DFT results

Calculations on CaCdAsI [Pmm2] (+3% uniaxial strain along [001]) with PBEsol yield a volume of 37.5 Å³/atom.
Calculations on the cadmium mercury zinc telluride CdHg2ZnTe4 [Pmm2] (+2.4% uniaxial strain along [001], other dimensions held) with PBEsol+D3(BJ) yield a theoretical bandgap of 0.00 eV.
With LDA, we obtain for AlB3N4 [P-4m2] (+3% biaxial strain in the (110) plane) a me* of 0.48 mₑ.
Calculations on the strontium lead tin oxide SrPbSn2O6 [Amm2] with PBE0 yield a theoretical bandgap of 3.21 eV.
With PBEsol, we obtain for MnFeNi2 [Pmmm] (-1.2% biaxial strain in the (001) plane) a density of electronic states g(E) within roughly 0.4 eV on either side of the Fermi level of 0.967 states/eV per atom, a max. atomic spin moment ms of 2.676 Bohr magnetons, an E(ε) − E(0) of 4.320 meV per atom and a ⟨σ∥⟩ (tension positive) of -5.415 GPa.
Calculations on SnGeS3Se [Ima2] with PBEsol yield a volume of 22.0 Å³/atom.
Calculations on FeCoNi2 [Fm-3m] with LDA yield a volume of 10.4 Å³/atom.
With SevenNet-0 (machine-learned potential), we obtain for the scandium aluminum bismuth oxide ScAl2BiO6 [R3] a volume of 10.6 Å³/atom.
Calculations on the W-Mo compound W3Mo5 [Cmm2] (+1.2% uniaxial strain along [100]) with r²SCAN yield a unit-cell parameter a of 3.198 Å, a length of lattice vector b of 4.463 Å, a cell length c of 17.81 Å, a mass per unit volume of 13.47 g/cm³, an average nearest-neighbor distance of 2.739 Å and a shortest W–neighbor distance in the first coordination shell of 2.742 Å.
With GFN1-xTB (tight binding), we obtain for a two-dimensional structure of W2MoS3Se3 (+3% biaxial strain in its plane) a me* of 0.47 mₑ.
Calculations on titanium monosilicide [Cmmm] (+2% uniaxial strain along [001]) with LDA yield a density of electronic states g(E) within roughly 0.2 eV on either side of the Fermi level of 0.566 states/eV per atom and an average vF of 4.621 10⁵ m/s.
When NaCrF4 (P21/c) is measured, a = 7.862, b = 5.328, c = 7.406 Å (crystal structure determination, on the paper's own axes). Calculations on the sodium chromium fluoride NaCrF4 [P2_1/c] with PBE+U yield a unit-cell parameter a of 8.027 Å, a length of lattice vector b of 5.411 Å, a cell length c of 7.553 Å and a cell angle beta (conventional cell) of 101.6 deg.
Calculations on B20 RuGe [P2_13] (+1% biaxial strain in the (111) plane) with PBE yield a volume of 14.8 Å³/atom.
With PBE, we obtain for the Sr-In-Bi compound SrInBi [P6_3/mmc] (on the lattice of SrAgBi) a density of electronic states g(E) within roughly 0.2 eV on either side of the Fermi level of 0.585 states/eV per atom.
Calculations on Li4Cl3Br [C2/m] (+1.2% biaxial strain in the (010) plane) with PBE yield an E(ε) − E(0) of 1.141 meV per atom and a ⟨σ∥⟩ (tension positive) of 0.798 GPa.
With PBE, we obtain for CrRuPt2Cd2 [R3m] (remark: doubtful) a formation energy of 0.30 eV per atom.
With PBE+D3(BJ), we obtain for ZnNSe3 [C2/m] (at 3 GPa) a density of electronic states g(E) within roughly 0.2 eV on either side of the Fermi level of 0.244 states/eV per atom.
Calculations on Y4Bi3Sb [Pm-3m] (+4.5% shear strain between [110] and [001]) with PBE yield a shear stress σs of 0.788 GPa.
Calculations on the Zr-Ta-Pt-Zn compound ZrTaPtZn [P4mm] with PBEsol yield a density of electronic states g(E) within roughly 0.2 eV on either side of the Fermi level of 0.933 states/eV per atom and an average vF of 3.750 10⁵ m/s.
With BLYP+D3(BJ), we obtain for Sr6SnGeO2 [Imm2] a volume of 25.9 Å³/atom.
With PBE+U, we obtain for the sodium cobalt lead oxide NaCoPbO4 [Cmcm] a net magnetic moment μ of 0.00 Bohr magnetons per atom.
Calculations on hcp cadmium metal [P6_3/mmc] (+2% biaxial strain in the (0001) plane) with MACE-MPA-0 (machine-learned potential) yield a lowest zone-center optical phonon frequency (negative if imaginary) of 35.77 cm^-1.
With HSE06, we obtain for SbFeO3 [R3m] a net magnetic moment μ of 0.00 Bohr magnetons per atom.
With r2SCAN+rVV10, we obtain for Al3PAs2 [I-4m2] a B0 of 83 GPa.